Simulation summary

When Sr2CdSb2 (strontium cadmium antimonide) (No. 36) is calculated with LAK, the calculated band gap is 1.1 eV. When Na2HgGeTeSSe2 (No. 1) is calculated with DFT (PBEsol), the calculated band gap is 0.3 eV. When intermetallic TiWRuAl3 (No. 38) is calculated with GAM, the calculated band gap is 0.0 eV. When AgLiTe (silver lithium telluride) (No. 62) is calculated with r²SCAN+SOC, the calculated band gap is 1.2 eV. We ran DD-r²SCANH on wurtzite gallium(III) nitride (No. 186) (+3% shear deformation between [0001] and [1-100]) and found that its calculated band gap is 3.5 eV. Experimentally, unstrained GaN (P63mc) has a band gap of 3.39 eV (bulk). When LiVSeS2 (No. 8) is calculated with HSE06 hybrid DFT, the calculated band gap is 1.7 eV. When ordered Cs1.5Rb0.5AuP (No. 6) (+3% (001) biaxial strain, out-of-plane dimension fixed) is calculated with r²SCAN+SOC, the calculated band gap is 1.0 eV. When intermetallic V3Mo3Au2 (No. 155) (with the lattice vectors of V3Mo3Ni2) is calculated with HSE06 hybrid DFT, the calculated band gap is 0.0 eV. When intermetallic LiNbOsSn (No. 216) is calculated with HSE03, the calculated band gap is 0.8 eV. When Ti3VCN3 (No. 25) is calculated with HSE06 hybrid DFT, the calculated band gap is 0.0 eV. We ran HSE06 hybrid DFT on ordered In0.4Al0.6P0.8Sb0.2 (No. 8) and found that its calculated band gap is 1.8 eV. When HgZn3S4 (R3m) is calculated with DFT-LDA, the calculated band gap is 0.6 eV. We ran DSH on CaBi2O6 (calcium bismuth oxide) (No. 162) ((0001) in-plane biaxial strain of -1%) and found that its calculated band gap is 4.2 eV. When intermetallic BaCuAl6 (No. 123) is calculated with HSE06 hybrid DFT, the calculated band gap is 0.0 eV. We ran vdW-DF-cx on AsSb3Se2Te4 (R3m) and found that its calculated band gap is 0.2 eV. When VTa2N3 (R32) (on the lattice of VW2N3) is calculated with PBEsol+DMFT, the calculated band gap is 0.0 eV. When intermetallic MgInZr8Cu2 (No. 139) is calculated with HSE06 hybrid DFT, the calculated band gap is 0.0 eV. When CaAg2Se2 (P-3m1) is calculated with rSCAN, the calculated band gap is 1.0 eV. We ran HISS on intermetallic PtRh (No. 59) and found that its calculated band gap is 0.0 eV. When strontium tin oxide (No. 63) (uniaxially strained by +1.6% along [100]) is calculated with r2SCAN meta-GGA, the calculated band gap is 3.0 eV. In experiments on unstrained SrSnO3 (Pnma), the band gap is 4.1 eV. We ran r2SCAN meta-GGA on Ca3SiO (No. 74) ((001) in-plane biaxial strain of -1%) and found that its calculated band gap is 0.2 eV. When unstrained Ca3SiO (Imma) is measured, the band gap is 0.87 eV (powder, diffuse reflectance). When Zr3NbN4 (Pm-3m) (on the lattice of Ti3NbN4) is calculated with HSE06 hybrid DFT, the calculated band gap is 0.0 eV. When intermetallic Ta2TiNb3 (No. 166) (with the lattice vectors of Ta2Nb3V) is calculated with PBEsol+DMFT, the calculated band gap is 0.0 eV. We ran DFT-LDA on ordered Mg0.2Zn0.4Hg0.4Te (No. 44) and found that its calculated band gap is 0.5 eV.